First-principles data

The (110) face of β-Ta3Ge was studied in the study of adsorption in HSE06 (starting from r2SCAN's structures), where its E_ads(H) from HSE06 equals -1.00 eV, its E_ads(N) from HSE06 equals -1.79 eV and its difference in adsorption energies (H minus N) at the HSE06 level equals 0.79 eV. AgCuHgSnSe4 (I-4) was studied in HSE06+D3, where its formation energy equals -0.30 eV per atom. Within r2SCAN, the (211) face of RuIn2 (P4/mmm) is found to have a surface formation energy of 1.32 J/m². Within r2SCAN+D4, the (001) surface of Bi4Se3S3 (Pmc21) is found to have a surface formation energy of 0.25 J/m². MnFeSi2 (P2_1) was studied in r2SCAN, where its surface energy for the energetically favored orientation and termination equals 1.85 J/m² and its electron work function for the energetically most favorable surface orientation and termination equals 4.44 eV. Within r2SCAN, Sr3Co2O6 (R-3c) is found to have a volume per atom of 12.6 Å3/atom. MgZn3O4 (Cm) (start: r²SCAN) was studied in GW (G0W0@r2SCAN), where its calculated VBM–CBM gap equals 3.69 eV. Experiment gives Mg0.25Zn0.75O (alloy, wurtzite, P63mc) a band gap of 3.8 eV (film, 300 K, optical absorption). Within HSE06, SnNbO4 (C2/c) is found to have a calculated VBM–CBM gap of 2.59 eV.